DFT results

formula	symmetry	system	method	remark	result	lab value
In$_3$Gd	Pm$\bar{3}$m	-	revPBE	-	unit cell dimension a 4.719 Å	a = 4.61 Å (AuCu3 type, X-ray diffraction)
Heusler SnMnRh$_2$	Fm$\bar{3}$m	-	revPBE+D3	-	V/N 15 Å³ per atom	volume = 15.20 Å³/atom (diffraction)
cubic TiSrO$_3$	-	-	r2SCAN+rVV10	-	polycrystalline shear modulus G 125 GPa; E (polycrystalline average) 309 GPa; isotropic Poisson's ratio 0.234; C$_{11}$ 364 GPa; C$_{12}$ 109 GPa; C$_{13}$ 109 GPa	shear modulus = 116.8 GPa, Young's modulus = 285 GPa, Poisson's ratio = 0.232 (bulk), C11 = 315 GPa (cubic perovskite, single crystal, 300 K, resonant ultrasound spectroscopy), C12 = 103 GPa (cubic, single crystal, 298 K, adiabatic)
RhCeAs	Pnma	-	rev-vdW-DF2	-	unit cell dimension a 7.474 Å; cell length b 4.368 Å; unit cell dimension c 7.298 Å	a = 7.535, b = 4.308, c = 7.365 Å (diffraction, on the paper's own axes)
2H-WSe$_2$	-	-	B3LYP	it relaxed far from the starting structure	theoretical energy gap 2.2 eV	band gap = 1.3 eV (2H, time-resolved ARPES)
Sr2CdGe2OS6	P-421m	-	HSE06+D3	-	V/N 23 Å³ per atom	-
alpha-MoSi$_2$	-	-	revPBE+D3	-	unit cell dimension a 3.153 Å; unit cell dimension c 7.748 Å	a = 3.2, c = 7.86 Å (C11b)
NaMgF3	Pnma	-	HSE06	-	unit cell dimension a 5.508 Å; cell length b 7.673 Å; unit cell dimension c 5.357 Å	a = 5.489, b = 7.669, c = 5.362 Å (300 K, diffraction, on the paper's own axes)
ReB$_4$	P6$_3$/mmc	-	vdW-DF2	-	V/N 8 Å³ per atom	-
C15 V$_2$Hf	Fd$\bar{3}$m	-	AM05	-	C$_{33}$ 160 GPa; C$_{44}$ 1.7 GPa; C$_{66}$ 1.7 GPa	C44 = 17 GPa (200 K, sound velocity)
CuF	F-43m	-	r2SCAN0	-	theoretical minimum direct band gap 1.36 eV	-
FePS$_3$	C2/m	-	B3LYP	it relaxed far from the starting structure; in its own antiferromagnetic order	magnetic moment per atom 0.0 μB/atom	-
P-phase NbNaO$_3$	Pbcm	at the r²SCAN equilibrium geometry	QSGW with the vertex	-	theoretical minimum direct band gap 5.13 eV	smallest direct gap = 4.45 eV (295 K, spectroscopic ellipsometry)
CeRu4Sb12	Im-3	-	optB86b-vdW	-	formation energy per atom -0.3 eV/atom	-
danburite (CaSi$_2$B$_2$O$_8$)	-	-	revPBE+D3	-	unit cell dimension a 8.011 Å; cell length b 7.782 Å; unit cell dimension c 8.808 Å	a = 8.047 Å (powder, 298 K, Guinier-Hagg XRD with Si standard, on the paper's own axes)
TlSe-type InTlTe$_2$	-	geometry from r2SCAN plus rVV10 nonlocal correlation	CAM-B3LYP	-	theoretical minimum direct band gap 3.37 eV	-
YbTe	Fm-3m	-	B3LYP	-	C$_{33}$ 80.8 GPa; C$_{44}$ 20.5 GPa; C$_{66}$ 20.5 GPa	-
Al$_2$Ce	Fd$\bar{3}$m	-	r2SCANh	-	magnetic moment per atom 0.4 μB/atom	-
tetragonal Mo$_5$Si$_3$	I4/mcm	-	PET-MAD (a learned potential that was trained on r2SCAN), at its own relaxed structure and not DFT's	-	V/N 14 Å³ per atom	volume = 14.17 Å³/atom (diffraction)
orthorhombic YFeO3	Pnma	-	LAK	-	V/N 12 Å³ per atom	volume = 11.19 Å³/atom (diffraction)
Heusler InMnNi$_2$	-	-	PBE	-	spin magnetic moment of Ni 0.35 μ_B; spin magnetic moment of Mn 3.54 μ_B	ordered moment = 0.34 μB (for Ni, 15 K, XMCD), ordered moment = 3.7 μB (for Mn, 15 K, XMCD)
ThCr2Si2-type Pd$_2$LaAs$_2$	-	-	PBE+D3	-	unit cell dimension a 4.276 Å; unit cell dimension c 10.436 Å	-
Cr$_2$O$_3$	R$\bar{3}$c	-	BLYP	-	bulk elastic modulus 196 GPa	bulk modulus = 238 GPa (eskolaite, isothermal)
SiP$_2$O$_7$	Pa$\bar{3}$	-	revPBE	-	formation energy per atom -2.1 eV/atom	-